First-principles data

HSE06 predicts that MgRh5 (space group R32) (at 6 GPa) (remark: without LO-TO splitting) has a top zone-centre optical mode of 347 1/cm. OFR2 predicts that WCrN (space group P4/nmm) has a ΔH<sub>f</sub> of -0.3 eV atom⁻¹. EAM (force field) predicts that Cu<sub>2</sub>AgAu (space group P2/m) (remark: without LO-TO splitting) has a top zone-centre optical mode of 214 1/cm. HSE06 predicts that ScPt<sub>2</sub>Si<sub>2</sub> (space group I4/mmm) has a ΔH<sub>f</sub> of -1.0 eV atom⁻¹. SevenNet-l3i5 (machine-learned potential) predicts that HgGaAlS<sub>3</sub>Se (space group P1) (-3% biaxial strain in the (010) plane) has a V/N of 24 Å^3/atom. WC predicts that ordered AlP<sub>0.75</sub>As<sub>0.25</sub> (space group R3m) (-1.5% biaxial strain in the (0001) plane, other dimensions held) has a theoretical energy band gap of 1.1 eV. r²SCAN gives BaSr<sub>2</sub>Lu<sub>4</sub>O<sub>9</sub> (space group R3) a direction-averaged hole mass m<sub>h</sub> (harmonic mean) of 1.211 m_e, a highest zone-center phonon frequency of the computed cell of 696.4 1/cm and a mixing energy relative to Ba<sub>3</sub>Lu<sub>4</sub>O<sub>9</sub> and Sr<sub>3</sub>Lu<sub>4</sub>O<sub>9</sub> in the R3 structure of -12.62 meV atom⁻¹. r²SCAN gives Zr<sub>3</sub>GeO<sub>8</sub> (space group Pmmm) an electron effective mass m* of 0.39 m_e. PBEsol gives LiTaOsGe (space group F-43m) (remark: without LO-TO splitting) a top zone-centre optical mode of 431 1/cm. MACE-MPA-0 (machine-learned potential) gives MgCu<sub>5</sub> (space group Cmmm) a V/N of 13 Å^3/atom. PBEsol predicts that Ga3AlPAs3 (space group Pmm2) (-0.75% uniaxial strain along [010]) has a minimum optical phonon frequency ω<sub>min</sub> at the Γ point (imaginary modes negative) of 66.65 1/cm. PBEsol gives antiperovskite Mg<sub>3</sub>NBi (at 15 GPa) (remark: without LO-TO splitting) a top zone-centre optical mode of 562 1/cm. r²SCAN gives Ag<sub>2</sub>AlBS<sub>4</sub> (space group I-4) a minimum optical phonon frequency ω<sub>min</sub> at the Γ point (imaginary modes negative) of 37.35 1/cm, a direction-averaged lattice contribution to the thermal conductivity at 300 K of 1.382 W m-1 K-1, a κ<sub>lat</sub> ⊥ c at 300 K of 1.417 W m-1 K-1, a κ<sub>L</sub>,c(300 K) of 1.312 W m-1 K-1 and a κ<sub>l</sub>,avg (300 K, no isotope scattering) of 1.395 W m-1 K-1. r2SCAN+D3(BJ)-ATM predicts that ZnCdSSe (space group Cm) (at 1.5 GPa) has a minimum optical phonon frequency ω<sub>min</sub> at the Γ point (imaginary modes negative) of 36.97 1/cm, an average electronic part of the relative permittivity of 5.866 and a n<sub>∞</sub> (orientational average) of 2.422. PBEsol gives CaCuO2 (space group P4/mmm) (+0.75% uniaxial strain along [110]) a minimum optical phonon frequency ω<sub>min</sub> at the Γ point (imaginary modes negative) of 115.6 1/cm. vdW-DF-C09 gives AlRhF<sub>6</sub> (space group R-3) (+3% uniaxial strain along [1-100]) a V/N of 11 Å^3/atom. rSCAN gives NbCoSi (space group F-43m) an electron effective mass m* of 0.23 m_e. optPBE-vdW predicts that Zr<sub>2</sub>TiS<sub>3</sub>H<sub>3</sub>I<sub>3</sub> (space group Cm) has an electron effective mass m* of 1.34 m_e. rVV10 gives CaF2-type nickel disilicide (+2.25% biaxial strain in the (110) plane) a V/N of 14 Å^3/atom. In the lab, unstrained NiSi2 (Fm-3m) shows a volume of 13.17 Å³/atom (diffraction). r2SCAN+D3(BJ)-ATM gives KInO<sub>2</sub> (space group P6<sub>3</sub>/mmc) (remark: without LO-TO splitting) a top zone-centre optical mode of 520 1/cm. LDA gives KLaO<sub>2</sub> (space group P6<sub>3</sub>/mmc) (remark: without LO-TO splitting) a top zone-centre optical mode of 443 1/cm. GLLB-SC predicts that ZnGeN2 (space group I-42d) (-1% biaxial strain in the (001) plane) has a theoretical minimum direct band gap of 2.851 eV. When unstrained ZnGeN2 (orthorhombic, Pna21) is measured, the band gap is 3.3 eV. PBEsol gives LaPd<sub>5</sub>Sn<sub>2</sub> (space group I4/mmm) a density of electronic states g(E) within roughly 0.4 eV on either side of the Fermi level of 0.356 states/eV per atom, a G<sub>Hill</sub> of 32.08 GPa, a VRH Young's modulus of 89.00 GPa, a highest zone-center phonon frequency of the computed cell of 189.3 1/cm, a Voigt-Reuss-Hill Poisson ratio ν<sub>VRH</sub> of 0.387 and a v<sub>L</sub> (polycrystal) of 4.073 km s⁻¹. HSE06 predicts that SrIrCoSi<sub>2</sub> (space group I-4m2) has an elastic stiffness c33 of 91.29 GPa, an elastic stiffness c44 of 89.46 GPa, a Voigt-Reuss-Hill Poisson ratio ν<sub>VRH</sub> of 0.167, a v<sub>L</sub> (polycrystal) of 5.134 km s⁻¹, a transverse sound velocity v<sub>t</sub> of the polycrystalline aggregate of 3.246 km s⁻¹ and a Debye temperature from elastic constants of 413.0 K.